Simulation summary

1. rhombohedral Ba2CaBiO6 (R-3, rhombohedral): r2SCAN meta-GGA lattice constant a 6.151 Å, lattice constant c 14.79 Å
2. cubic Tl2PtCl6 (Fm-3m, cubic), substitutional Fe impurity at the Pt site, 1 out of 4: r2SCAN meta-GGA lattice constant a 9.816 Å, mean distance from the doped site to its 6 nearest neighbours 2.317 Å, change in volume per atom -0.871 %
3. MnCuGa, (11-20) thin film, thickness: approx. 8 Å: DFT (PBEsol) lattice constant a 2.660 Å, lattice constant b 7.056 Å, mean distance to the nearest neighbour 2.460 Å, height between the outermost atoms 6.441 Å
4. triclinic Ta2W2Se5Te3 (P1, triclinic): r2SCAN+rVV10 lattice constant a 3.474 Å, lattice constant b 6.015 Å, lattice constant c 13.90 Å
5. monoclinic TiGeO4 (C2/m, monoclinic): HSE06 hybrid DFT lattice constant a 10.04 Å, lattice constant b 3.752 Å, lattice constant c 7.435 Å, density 4.717 g/cm³, mean distance to the nearest neighbour 1.890 Å, β of the conventional cell 111.9 °
6. monoclinic Li5GaS4 (P2_1/m, monoclinic), substitutional Se impurity at the S site (site 1 of 3), 1 out of 16: HSE06 hybrid DFT lattice constant a 6.262 Å, lattice constant b 7.828 Å, lattice constant c 6.880 Å, mean distance from the doped site to its 7 nearest neighbours 2.588 Å, change in volume per atom 0.885 %
7. tetragonal USbTe (P4/nmm, tetragonal): DFT (PBEsol) lattice constant a 4.248 Å, lattice constant c 8.826 Å [measured: a = 4.321, c = 9.063 Å (tetragonal P4/nmm, quoted experimental lattice constant)]
8. trigonal Hf2Sn2S7Se (P3m1, trigonal): r2SCAN+D3(BJ) lattice constant a 3.660 Å, lattice constant c 23.91 Å
9. rocksaline MgMoN2: r2SCAN meta-GGA lattice constant a 2.909 Å, lattice constant c 10.53 Å [measured: a = 2.924 Å (powder XRD)]
10. trigonal LaIrSbO6 (P312, trigonal), substitutional N impurity at the O site, 1 out of 18: r2SCAN meta-GGA lattice constant a 5.291 Å, lattice constant c 5.183 Å, mean distance from the doped site to its 2 nearest neighbours 1.964 Å, change in volume per atom 0.517 %
11. β-MgMoO4, substitutional P impurity at the Mg site (site 2 of 2), 1 out of 4: r2SCAN meta-GGA lattice constant a 10.56 Å, lattice constant b 9.184 Å, lattice constant c 7.101 Å, mean distance from the doped site to its 6 nearest neighbours 2.273 Å, change in volume per atom 3.817 %
12. K2NaFeF6 (Fm-3m): r2SCAN meta-GGA lattice constant a 8.270 Å [measured: a = 8.323 Å (elpasolite, X-ray diffraction)]
13. monoclinic CdHgSSe (Pm, monoclinic), substitutional Au impurity at the Cd site (site 1 of 2), 1 out of 8: r2SCAN meta-GGA lattice constant a 6.962 Å, lattice constant b 4.262 Å, lattice constant c 7.324 Å, mean distance from the doped site to its 4 nearest neighbours 2.612 Å, change in volume per atom -0.929 %
14. rhombohedral Y8Ge3TeSe4 (R-3m, rhombohedral), substitutional Br impurity at the Se site (site 1 of 2), 1 out of 8: r2SCAN meta-GGA lattice constant a 8.336 Å, lattice constant c 20.36 Å, mean distance from the doped site to its 6 nearest neighbours 2.955 Å, change in volume per atom 0.210 %
15. alpha-MnMoO4, substitutional Al impurity at the Mn site (site 2 of 2), 12.5% Al-doped: r2SCAN meta-GGA (remark: not the ground state) lattice constant a 10.33 Å, lattice constant b 9.414 Å, lattice constant c 7.110 Å, mean distance from the doped site to its 6 nearest neighbours 1.929 Å, change in volume per atom -2.664 %
16. cubic AgBC4N4 (P-43m, cubic), substitutional Al impurity at the B site, 1 out of 4: r2SCAN meta-GGA lattice constant a 5.847 Å, mean distance from the doped site to its 4 nearest neighbours 1.956 Å, change in volume per atom 5.468 %
17. tetragonal UPd5Al2 (I4/mmm, tetragonal), substitutional Sn impurity at the Al site, 12.5% Sn-doped: DFT (PBEsol) lattice constant a 4.148 Å, lattice constant c 14.75 Å, mean distance from the doped site to its 12 nearest neighbours 2.785 Å, change in volume per atom 1.477 %
18. orthorhombic Mn4RuCo3 (Pmmm, orthorhombic): r2SCAN meta-GGA lattice constant a 2.872 Å, lattice constant b 4.098 Å, lattice constant c 8.168 Å
19. monoclinic NaP2SbS6 (P2_1, monoclinic), substitutional As impurity at the P site (site 1 of 2), 1 out of 8: HSE06 hybrid DFT lattice constant a 6.581 Å, lattice constant b 7.896 Å, lattice constant c 9.486 Å, mean distance from the doped site to its 4 nearest neighbours 2.219 Å, change in volume per atom 1.200 %
20. cubic Fe12CoGe3 (Pm-3m, cubic): DFT (PBEsol) lattice constant a 5.626 Å
21. Na5NpO6 (C2/m): DFT (PBEsol) lattice constant a 5.800 Å, lattice constant b 9.959 Å, lattice constant c 5.730 Å [measured: a = 5.829, b = 9.996, c = 5.758 Å (298 K, powder X-ray diffraction, on the paper's own axes)]
22. trigonal Nb3Si5C8 (P3m1, trigonal), substitutional Ta impurity at the Nb site (site 3 of 3), 16.7% Ta-doped: r2SCAN meta-GGA lattice constant a 3.184 Å, lattice constant c 21.59 Å, mean distance from the doped site to its 4 nearest neighbours 2.073 Å, change in volume per atom -0.046 %
23. rhombohedral GeSb2Te4 (R3m, rhombohedral), substitutional Pt impurity at the Ge site, 1 out of 4: r2SCAN+rVV10 lattice constant a 4.180 Å, lattice constant c 42.44 Å, mean distance from the doped site to its 3 nearest neighbours 2.756 Å, change in volume per atom -3.009 %
24. Hf2Sn2PtSe10, substitutional As impurity at the Se site (site 3 of 10) in a sheet, 10% As-doped: r2SCAN meta-GGA lattice constant a 3.755 Å, lattice constant b 32.16 Å, height between the outermost atoms 3.767 Å, mean distance from the doped site to its 3 nearest neighbours 2.745 Å, change in area per atom -1.616 %
25. rhombohedral AuCu5Sn6 (R-3, rhombohedral), substitutional As impurity at the Sn site, 1 out of 12: r2SCAN meta-GGA lattice constant a 7.213 Å, lattice constant c 15.28 Å, mean distance from the doped site to its 6 nearest neighbours 2.626 Å, change in volume per atom -1.088 %
26. orthorhombic Rb2PdO2 (Cmc2_1, orthorhombic): HSE06 hybrid DFT lattice constant a 3.182 Å, lattice constant b 11.44 Å, lattice constant c 10.13 Å, density 5.570 g/cm³, mean distance to the nearest neighbour 2.345 Å, shortest distance between two atoms 2.060 Å
27. tetragonal CaMg6Y (P4/mmm, tetragonal): r2SCAN meta-GGA lattice constant a 6.686 Å, lattice constant c 4.672 Å
28. rhombohedral LiLa2FeO6 (R-3, rhombohedral), substitutional Mo impurity at the Fe site, 1 out of 4: r2SCAN meta-GGA (remark: not the ground state) lattice constant a 5.482 Å, lattice constant c 13.22 Å, mean distance from the doped site to its 6 nearest neighbours 1.906 Å, change in volume per atom 2.243 %
29. cubic NbNiCuAl (F-43m, cubic): r2SCAN meta-GGA lattice constant a 6.004 Å
30. monoclinic Sc2PtRh7In6 (Pm, monoclinic): r2SCAN meta-GGA (remark: doubtful: the cells may differ in a second way, such as a distortion that only some of them made, so their differences needn't come from the stated change) lattice constant a 8.090 Å, lattice constant b 4.418 Å, lattice constant c 8.124 Å, β of the conventional cell 114.1 °
31. rhombohedral Mg4Pt2Ag (R-3m, rhombohedral), substitutional Ni impurity at the Ag site, 1 out of 4: r2SCAN meta-GGA lattice constant a 4.485 Å, lattice constant c 21.37 Å, mean distance from the doped site to its 14 nearest neighbours 2.885 Å, change in volume per atom -1.461 %
32. monoclinic La2Ag2O5 (C2/m, monoclinic): r2SCAN meta-GGA lattice constant a 13.18 Å, lattice constant b 4.251 Å, lattice constant c 5.229 Å, density 6.960 g/cm³, mean distance to the nearest neighbour 2.158 Å, β of the conventional cell 110.8 °